Hf3Pt3Sb4 (I-43d)
functional: r²SCAN
magnetic moment per atom: 0.0 Bohr magnetons per atom

RhSbSe (P2₁3, No. 198)
functional: HSEsol
calculated energy band gap: 1.2 eV

Li₂CaSiO₄ (I4̄2m, No. 121)
functional: r²SCAN
density ρ: 2.97 g/cm^3
formation energy with respect to competing phases: -19 meV/atom
cohesion energy: 5.57 eV atom⁻¹

lithium magnesium manganese sulfide LiMgMn₂S₄ (Pmn2₁, No. 31)
functional: r²SCAN
volume per atom: 21 Å³/atom

Li₂CO₃ (Cm, No. 8)
functional: HSE
magnetic moment per atom: 0.0 Bohr magnetons per atom

calcium scandium silicide CaScSi (I4/mmm, No. 139)
functional: r²SCAN
magnetic moment per atom: 0.0 Bohr magnetons per atom

manganese cobalt tin antimonide Mn₄Co₈Sn₃Sb (Pm3̄m, No. 221)
functional: r²SCAN
magnetic moment per atom: 1.3 Bohr magnetons per atom
measured: Co2MnSn0.75Sb0.25 (alloy, Fm-3m): saturation moment per atom = 1.265 μB (5 K, SQUID)

cesium tungsten molybdenum chloride CsW₂Mo₂Cl₁₃ (C2, No. 5)
functional: r²SCAN+U+rVV10
magnetic moment per atom: 0.0 Bohr magnetons per atom

calcium magnesium germanide CaMgGe (Pnma, No. 62)
functional: r²SCAN
magnetic moment per atom: 0.0 Bohr magnetons per atom

HBO (Pca21)
functional: HSE
calculated energy band gap: 8.2 eV

CsBiF6 (R-3)
functional: HSE
magnetic moment per atom: 0.0 Bohr magnetons per atom

RbFeSeBr₂ (Pbcm, No. 57)
functional: r²SCAN+rVV10
calculated smallest direct gap: 1.11 eV

Mn-Ni-Zn-Ga compound Mn₃NiZnGa (Amm2, No. 38)
functional: r²SCAN
magnetic moment per atom: 2.0 Bohr magnetons per atom

YbNi4In (F-43m)
functional: r²SCAN
bulk modulus B_0: 143 GPa

Ti-Ru-Zn compound TiRu₂Zn (Fm3̄m, No. 225)
functional: GGA-PBEsol
density ρ: 9.60 g/cm^3
total density of states (TDOS) at E_F: 1.49 per eV per atom

rubidium manganese chloride Rb₂MnCl₅ (P4/mmm, No. 123)
functional: r²SCAN+U+rVV10
density ρ: 2.84 g/cm^3

Ba₃Mo₂O₅I₂ (I4/mmm, No. 139)
functional: r²SCAN
formation enthalpy: -2.2 eV atom⁻¹

SiS₂ (P2₁/c, No. 14)
functional: HSE06+D3
volume per atom: 22 Å³/atom
measured: SiS2 (I-42d): volume = 21.34 Å³/atom (diffraction)

potassium thallium copper sulfide KTl₄CuS₃ (Cm, No. 8)
functional: r²SCAN+rVV10
volume per atom: 29 Å³/atom

Mg-Cd-Sn compound MgCdSn (P6₃mc, No. 186)
functional: r²SCAN
formation enthalpy: 0.0 eV atom⁻¹

bcc Rb
functional: r²SCAN
magnetic moment per atom: 0.0 Bohr magnetons per atom

cadmium aluminum sulfide CdAl₂S₄ (I4̄2m, No. 121)
functional: HSEsol
magnetic moment per atom: 0.0 Bohr magnetons per atom

Eu₄N₃Cl (R3̄m, No. 166)
functional: r²SCAN
bulk modulus B_0: 84 GPa

zirconium nickel boride ZrNi₄B (R3m, No. 160)
functional: r²SCAN
density ρ: 8.18 g/cm^3
formation energy with respect to competing phases: 37 meV/atom
cohesion energy: 5.52 eV atom⁻¹
total density of states (TDOS) at E_F: 0.57 per eV per atom

hexagonal perovskite Ba₅Ta₄O₁₅
functional: r²SCAN
volume per atom: 14 Å³/atom
measured: volume = 14.23 Å³/atom (diffraction)

VO2(M1) (P21/c)
functional: r²SCAN+U
density ρ: 4.64 g/cm^3
formation energy with respect to competing phases: -17 meV/atom
measured: density = 4.65 g/cm³ (monoclinic, X-ray density)

magnesium iodide MgI₂ (Pa3̄, No. 205)
functional: r²SCAN+rVV10
magnetic moment per atom: 0.0 Bohr magnetons per atom

Ca₂CuO₂F₂ (I4/mmm, No. 139)
functional: r²SCANh
largest site-resolved magnetic moment: 0.60 μB
net magnetization: 0.00 T

PdF4 (Fdd2)
functional: r²SCAN
bulk modulus B_0: 40 GPa

vanadium cobalt boride VCoB₂ (Pnma, No. 62)
functional: r²SCAN
volume per atom: 8 Å³/atom

Ti-Rh-Be compound TiRh₂Be (Fm3̄m, No. 225)
functional: r²SCAN
volume per atom: 13 Å³/atom

Tm-Pt-Zn compound TmPtZn₄ (P6₃/mmc, No. 194)
functional: r²SCAN
density ρ: 10.52 g/cm^3
formation energy with respect to competing phases: 4 meV/atom
total density of states (TDOS) at E_F: 0.41 per eV per atom